First-principles data

* SnSiC2 (P3m1, no. 156): PET-OMAD-S (machine-learned potential) mean atomic volume 13 Å³/atom
* HfTi3N4 (R-3m, no. 166), -1% uniaxial strain along [0001]: DFT (PBEsol) mean atomic volume 10 Å³/atom
* PbGe7 (P3m1): DFT (PBEsol) mean atomic volume 26 Å³/atom
* rock-salt sodium fluoride: rev-vdW-DF2 mean atomic volume 13 Å³/atom [experimental value: volume = 12.44 Å³/atom (303 K, diffraction)]
* 10H-zinc(II) sulfide, +4.5% uniaxial strain along [0001]: Stillinger-Weber (force field) mean atomic volume 20 Å³/atom [experimental value: unstrained ZnS (10-layer polytype, P63mc): volume = 19.76 Å³/atom (diffraction)]
* LaFeS3 (R3m, no. 160), at 1.5 GPa: MACE-MPA-0 (machine-learned potential) (remark: doubtful: it relaxed to a cell whose proportions differ from the given one's by over 8%) mean atomic volume 20 Å³/atom
* SnSi2Se6 (C2, no. 5): MACE-MPA-0+D3(BJ) (machine-learned potential) (remark: doubtful: it relaxed to a cell whose proportions differ from the given one's by over 8%) mean atomic volume 26 Å³/atom
* hcp lanthanum (P63/mmc, no. 194), +0.8% biaxial strain in the (0001) plane: BLYP mean atomic volume 41 Å³/atom [experimental value: unstrained La (Fm-3m): volume = 37.13 Å³/atom (diffraction)]